| Compound | Space group | expt. | Method | Volume per atom [A^3/atom] |
|---|---|---|---|---|
| Li2Cu4GeSi | P4/mmm, no. 123 | - | r2SCAN | 12 |
| CdGaPS | R3m, no. 160 | - | r²SCANh | 22 |
| Ge4MoReN8 | Pmma, no. 51 | - | r2SCAN | 11 |
| Li2MgSiS4 | Pc, no. 7 | - | r²SCAN+rVV10 | 20 |
| CuAs2 | Pca21 | - | HSE06 | 20 |
| NaCd12In | P-6 | - | r2SCAN | 22 |
| Li2PbNiO4 | P2/c, no. 13 | - | r²SCAN+U | 10 |
| Tl4Cu6O5 | P31c | - | r²SCAN+U | 17 |
| GdAu3O6 | R-3 | - | r2SCAN | 14 |
| RbScS2 | P6_3/mmc, no. 194 | RbScS2 (R-3m): volume = 23.98 Å³/atom (293 K, diffraction) | r²SCAN+rVV10 | 24 |
| Li63Al8N8 | P3m1, no. 156 | - | r2SCAN | 19 |
| Ta4ReRu | Cmmm, no. 65 | - | r2SCAN | 17 |
| CrB3 | R-3m, no. 166 | - | r2SCAN | 7 |
| Ti4SiC2O | P6_3/mmc, no. 194 | - | r2SCAN | 11 |
| Pb2AlTaO6 | Fm-3m, no. 225 | - | r2SCAN | 12 |
| Hg2W3MoSe8 | P-3m1, no. 164 | - | r²SCAN+rVV10 | 22 |
| BaPr3Cu4 | P3m1 | - | r²SCAN+rVV10 | 27 |
| YCoGe | P4/nmm | - | r2SCAN | 19 |
| AlHfMo3O8 | P6_3mc, no. 186 | - | r²SCAN+U | 12 |
| GaSi2Se | P-3m1, no. 164 | - | r²SCAN+rVV10 | 22 |
| TlGa3Al4I16 | P1, no. 1 | - | r2SCAN | 45 |
| Cs2BaSb | F-43m, no. 216 | - | r2SCAN | 43 |
| Rb2TeS2 | Cmc21 | - | r²SCAN+rVV10 | 32 |
| ZrNF | P2_1/m, no. 11 | - | r2SCAN | 13 |
| Li2Ca(O2)2 | C2/m | - | r²SCAN+rVV10 | 10 |
| MnFe2O5 | Cc, no. 9 | - | r²SCAN+U | 10 |
| Bi9Sb4As3 | R-3m | - | r²SCAN+rVV10 | 30 |
| MgTi3N4 | Cmmm, no. 65 | - | r2SCAN | 10 |
| MoON | Pc | - | r2SCAN | 11 |
| BaCaTiO4 | P21/c | - | r2SCAN | 16 |
| LaHfN2 | R-3m | - | r2SCAN | 14 |
| NbVO3F | Cc, no. 9 | - | r²SCAN+U | 12 |